DFT results

| compound | symmetry | method | remark | result | measured |
|---|---|---|---|---|---|
| scheelite-type BaWO4 | I41/a | HSE | - | highest Γ-point phonon frequency including LO-TO splitting 959 cm⁻¹ | - |
| pseudobrookite-type magnesium dititanate | - | vdW-DF3-opt2 | - | bulk modulus B 169 GPa | bulk modulus = 165 GPa (karrooite (pseudobrookite type), ordered cations, K' fixed at 4, high-pressure X-ray diffraction) |
| GdIn3 | Pm-3m, cubic | DFT-LDA | in its own antiferromagnetic order | net spin moment 0.00 μB per atom | - |
| CsIO3 | R3m | GGA-PBEsol | - | computed energy band gap 2.79 eV | band gap = 4.2 eV (powder) |
| wurtzite MgTe | P63mc | r²SCANh | - | lattice parameter a 4.575 angstrom; c 7.425 angstrom | a = 4.54, c = 7.395 Å |
| rhombohedral bismuth telluride | R-3m, rhombohedral | BEEF-vdW | - | G_iso 9.56 GPa; effective isotropic Young modulus Y 22.5 GPa; Poisson coefficient ν in the isotropic approximation 0.175; C11 50.1 GPa; C12 11.7 GPa; C13 4.6 GPa | shear modulus = 18 GPa (polycrystal, 300 K, resonant ultrasound), Young's modulus = 32 GPa, C11 = 68.47 GPa (single crystal, 300 K, sound velocity), C12 = 21.8 GPa (280 K, ultrasound), C13 = 27.04 GPa (single crystal, 300 K, sound velocity) |
| half-Heusler MnNiSb | - | r²SCAN0 | - | net spin moment 1.39 μB per atom | saturation moment per atom = 1.3 μB (half-Heusler, approximate value) |
| rock-salt silver bromide | Fm-3m, cubic | optB88-vdW | - | volume 24.4 Å^3/atom | volume = 24.04 Å³/atom (diffraction) |